First-principles data

formula; space group; case; functional; remark; result; experiment
W₃MoS₂Te₆; Pmm2, orthorhombic; S_{Mo}⁰, 48-atom cell; HSE06; -; "calculated largest energy gap near the Fermi level 0.327 eV; calculated energy gap between occupied and unoccupied states 0.327 eV"; -
scheelite-type yttrium vanadate; -; Ge_{V}, 12.5% Ge; HSE06; -; "calculated largest energy gap near the Fermi level 3.912 eV; calculated energy gap between occupied and unoccupied states 0.000 eV; net magnetic moment of the simulation cell (spin only) 1 μB; maximum spin magnetic moment on a single atom 0.145 μB"; undoped YVO4 (zircon, I41/amd): band gap = 3.8 eV (single crystal, optical absorption and reflectance)
zinc(II) selenide; R3m, rhombohedral; V_{Se}⁰ (site 2 of 4), 32-atom cell; DD-r²SCANH; -; "calculated largest energy gap near the Fermi level 2.488 eV; calculated energy gap between occupied and unoccupied states 2.488 eV"; undoped ZnSe (F-43m): band gap = 2.58 eV (298 K)
potassium germanium trichloride; P1̄, triclinic; Geᵢ⁰, 30-atom cell; HSE06; -; "calculated largest energy gap near the Fermi level 2.647 eV; calculated energy gap between occupied and unoccupied states 2.647 eV"; -
LiGaMn2O6; R3; N substituting for O (site 1 of 2), 16.7% N; HSE06; doubtful; "calculated largest energy gap near the Fermi level 1.834 eV; calculated energy gap between occupied and unoccupied states 1.834 eV; net magnetic moment of the simulation cell (spin only) 5 μB; maximum spin magnetic moment on a single atom 3.016 μB"; -
GaAlPSb; P4̄m2, tetragonal; -; HSE06; -; "calculated largest energy gap near the Fermi level 1.055 eV; calculated energy gap between occupied and unoccupied states 1.055 eV"; -
YSc₂InN₄; C2/m, monoclinic; Zr_{Y}, 1 in 4; r²SCAN+SOC; -; "calculated largest energy gap near the Fermi level 1.109 eV; calculated energy gap between occupied and unoccupied states 0.000 eV"; -
Zn₇S₅Te₂; Cm, monoclinic; Zn_{Te}⁰ (site 1 of 2), 28-atom cell; HISS; -; "calculated largest energy gap near the Fermi level 1.113 eV; calculated energy gap between occupied and unoccupied states 1.113 eV"; -
Sn₃PtS₆Te₂; Cm, monoclinic; -; HSE06; -; "calculated largest energy gap near the Fermi level 0.597 eV; calculated energy gap between occupied and unoccupied states 0.597 eV"; -
MgCu₂SiS₄; Pmn2₁, orthorhombic; -; HISS; -; "calculated largest energy gap near the Fermi level 3.745 eV; calculated energy gap between occupied and unoccupied states 3.745 eV"; band gap = 3.2 eV (powder, UV/Vis/NIR diffuse reflectance)
CsLiHgTe2; I-4m2; Au substituting for Hg, 1 in 5; LDA; -; "calculated largest energy gap near the Fermi level 0.592 eV; calculated energy gap between occupied and unoccupied states 0.000 eV"; -
CsK2YbP2O8; P-3m1; Se substituting for O (site 1 of 2), 1 in 16; AK13; 4f levels left out; "calculated largest energy gap near the Fermi level 5.784 eV; calculated energy gap between occupied and unoccupied states 5.784 eV"; -
AlB₂P₃; P6₃mc, hexagonal; -; DD-r²SCANH; -; "calculated largest energy gap near the Fermi level 0.952 eV; calculated energy gap between occupied and unoccupied states 0.952 eV"; -
ilmenite-type calcium tin oxide; -; -; HSE06; -; "calculated largest energy gap near the Fermi level 4.850 eV; calculated energy gap between occupied and unoccupied states 4.850 eV"; band gap = 4.4 eV (powder, optical absorption)
CdHgS₂; Pna2₁, orthorhombic; Cu_{Hg}, 1 in 8; HSE06; -; "calculated largest energy gap near the Fermi level 1.199 eV; calculated energy gap between occupied and unoccupied states 0.000 eV"; -
Cd₂Hg₃STe₄; Cm, monoclinic; Cd_{Hg}⁰ (site 2 of 3), 30-atom cell; HISS; -; "calculated largest energy gap near the Fermi level 0.634 eV; calculated energy gap between occupied and unoccupied states 0.634 eV"; -
BSeS; P1̄, triclinic; V_{Se}⁰, 36-atom cell; PBEsol+D3(BJ); -; "calculated largest energy gap near the Fermi level 1.687 eV; calculated energy gap between occupied and unoccupied states 1.687 eV"; -
Cd₃Ga₂GeO₈; Cm, monoclinic; V_{O}⁰ (site 7 of 8), 28-atom cell; r²SCAN+rVV10; -; "calculated largest energy gap near the Fermi level 0.807 eV; calculated energy gap between occupied and unoccupied states 0.807 eV"; -
stibnite (antimony(III) sulfide); -; Mo_{Sb} (5-fold site), 1 in 16; TASK; -; "calculated largest energy gap near the Fermi level 1.237 eV; calculated energy gap between occupied and unoccupied states 1.237 eV"; undoped Sb2S3 (stibnite, Pnma): band gap = 1.72 eV
AgCuGa₂Se₂Te₂; C2, monoclinic; Zn_{Ga} (site 1 of 2), 10% Zn; MS-B86bl; -; "calculated largest energy gap near the Fermi level 0.323 eV; calculated energy gap between occupied and unoccupied states 0.000 eV"; -
CsLaPbF₆; P3, trigonal; Fᵢ⁰, 27-atom cell; HSEsol; -; "calculated largest energy gap near the Fermi level 4.452 eV; calculated energy gap between occupied and unoccupied states 1.517 eV; net magnetic moment of the simulation cell (spin only) 1 μB; maximum spin magnetic moment on a single atom 0.222 μB"; -
Rb₄TlF₅; I4, tetragonal; V_{Tl}⁰, 40-atom cell; DSH; doubtful; calculated largest energy gap near the Fermi level 4.044 eV; -
Li₂EuGeS₄; I4̄2m, tetragonal; -; HSE12s; -; "calculated largest energy gap near the Fermi level 2.980 eV; calculated energy gap between occupied and unoccupied states 2.980 eV; maximum spin magnetic moment on a single atom 6.976 μB"; band gap = 2.54 eV (tetragonal)
pyrochlore lanthanum stannate; -; Nb_{Sn}, 1 in 8; DD-RSH-CAM; -; "calculated largest energy gap near the Fermi level 3.154 eV; calculated energy gap between occupied and unoccupied states 2.568 eV; net magnetic moment of the simulation cell (spin only) 1 μB; maximum spin magnetic moment on a single atom 0.598 μB"; undoped La2Sn2O7 (pyrochlore, Fd-3m): band gap = 4.3 eV